Simulation summary

crystal & symmetry & case & functional & result & observed \\
\hline
Li$_{3}$GdH$_{6}$ & R-3 & - & r2SCAN+rVV10 & volume per atom 11 A^3/atom & - \\
P4O6S4 & I-4c2 & - & r2SCAN+D4 & volume per atom 19 A^3/atom & volume = 20.20 Å³/atom (diffraction) \\
alpha-quartz BeF$_{2}$ & P3$_{1}$21 & - & GGA-PBEsol & crystal density 2.29 g/cm^3 & BeF2 (amorphous, glass): density = 1.982 g/cm³ \\
PdV$_{2}$Br$_{6}$ & P-31m & - & r2SCAN+U+rVV10 & volume per atom 26 A^3/atom & - \\
Cs2LiCr(CN)6 & Fm-3m & - & r²SCAN & enthalpy of formation -0.2 eV atom⁻¹ & - \\
YIn$_{3}$Cl$_{6}$ & R3 & - & GGA-PBE & crystal density 3.05 g/cm^3; formation energy with respect to competing phases -2 meV per atom; E$_{coh}$ per atom 3.44 eV atom⁻¹ & - \\
Ti$_{2}$NiSb$_{6}$ & I4/m & - & r²SCAN & largest atom-resolved magnetic moment 0.48 μ_B; saturation magnetisation μ_0M_s 0.04 T; Fermi-level spin polarization magnitude 9 %; ferromagnetic stabilization energy relative to the lowest competing magnetic order 3 meV per magnetic atom & - \\
Na$_{5}$VO$_{4}$F$_{2}$ & P2$_{1}$ & - & r²SCAN & enthalpy of formation -2.5 eV atom⁻¹ & - \\
CsMnBi & P4/nmm & - & r²SCAN & enthalpy of formation -0.4 eV atom⁻¹ & - \\
Sr$_{3}$P$_{2}$N$_{3}$ & Cmce & - & r²SCAN & enthalpy of formation -1.1 eV atom⁻¹ & - \\
CaCd$_{2}$P$_{2}$ & P-3m1 & - & HSE & enthalpy of formation -0.7 eV atom⁻¹ & - \\
Ir$_{2}$TiGa & I4/mmm & - & r²SCAN & volume per atom 14 A^3/atom & - \\
Mn2OS & I-42d & - & GGA-PBE & volume per atom 16 A^3/atom & - \\
Li$_{2}$ZnO$_{2}$ & I4$_{1}$/acd & - & HSE & calculated band-gap energy 3.4 eV & - \\
TlLuCo2O6 & Pmc21 & - & r²SCAN & incompressibility 214 GPa & - \\
YbNi4B & P6/mmm & - & r²SCAN & enthalpy of formation -0.4 eV atom⁻¹ & - \\
Zr13Co8Au6Sn13 & R3 & - & r²SCAN & net spin moment 0.0 μB/atom & - \\
KAlICl$_{3}$ & Pna2$_{1}$ & - & r²SCAN & volume per atom 32 A^3/atom & - \\
CsTl$_{4}$BrF$_{4}$ & Cmmm & gap: HSE06, wavelength: 589, thickness: 500 & an independent-particle absorption spectrum (r2SCAN+rVV10, shifted to HSE06's gap) & Abbe no. 18.5 & - \\
MnFeP4 & P2/m & - & GGA-PBE & crystal density 4.98 g/cm^3; formation energy with respect to competing phases 26 meV per atom; E$_{coh}$ per atom 4.29 eV atom⁻¹; Fermi-level density of states 0.39 per eV per atom & - \\
KFePdF6 & F-43m & - & r2SCAN+U & enthalpy of formation -2.4 eV atom⁻¹ & - \\
AgGaCl$_{4}$ & P-42c & - & HSE & calculated band-gap energy 4.7 eV & - \\
MgCu2-type BaPd$_{2}$ & - & element: H & GGA-PBE & average binding energy of interstitial H 0.23 eV atom⁻¹; relative volume change on filling with hydrogen 5.7 %; energy above the convex hull of competing phases when fully loaded with hydrogen -4 meV per atom; hydrogen-induced volume expansion per H atom 7.5 Å^3; mean hydrogen binding energy in the H-filled host 0.23 eV & - \\
CsAu$_{2}$P & P4/nmm & - & r2SCAN+rVV10 & volume per atom 28 A^3/atom & - \\
UB$_{2}$O$_{6}$ & C2/c & - & r2SCAN+rVV10 & crystal density 5.27 g/cm^3; E$_{coh}$ per atom 6.85 eV atom⁻¹ & density = 5.1 g/cm³ (calculated from X-ray cell, X-ray diffraction) \\
chalcopyrite CuAlS$_{2}$ & - & - & r2SCANh & enthalpy of formation -1.0 eV atom⁻¹ & - \\
Tm$_{2}$Sc$_{3}$S$_{5}$ & R-3m & - & GGA-PBE & volume per atom 19 A^3/atom & - \\
Lu2Sc7Cl11 & Amm2 & - & r²SCAN & largest atom-resolved magnetic moment 0.28 μ_B; saturation magnetisation μ_0M_s 0.01 T; Fermi-level spin polarization magnitude 19 %; ferromagnetic stabilization energy relative to the lowest competing magnetic order 0.0 meV per magnetic atom & - \\
ordered Ta$_{0.5}$Nb$_{0.5}$N & P-6m2 & - & r²SCAN & average vacancy-set energy 3.02 eV & - \\
CsNbI$_{6}$ & C2/c & - & r2SCAN+rVV10 & crystal density 5.10 g/cm^3; formation energy with respect to competing phases -11 meV per atom; E$_{coh}$ per atom 2.90 eV atom⁻¹ & - \\
Ba$_{2}$Eu$_{2}$Hf$_{3}$O$_{10}$ & I4/mmm & - & GGA-PBE & crystal density 8.25 g/cm^3; formation energy with respect to competing phases 24 meV per atom; E$_{coh}$ per atom 6.65 eV atom⁻¹ & - \\
NbRu2Zn & P4/mmm & - & r²SCAN & crystal density 10.29 g/cm^3; formation energy with respect to competing phases -32 meV per atom; E$_{coh}$ per atom 5.45 eV atom⁻¹; Fermi-level density of states 0.42 per eV per atom & - \\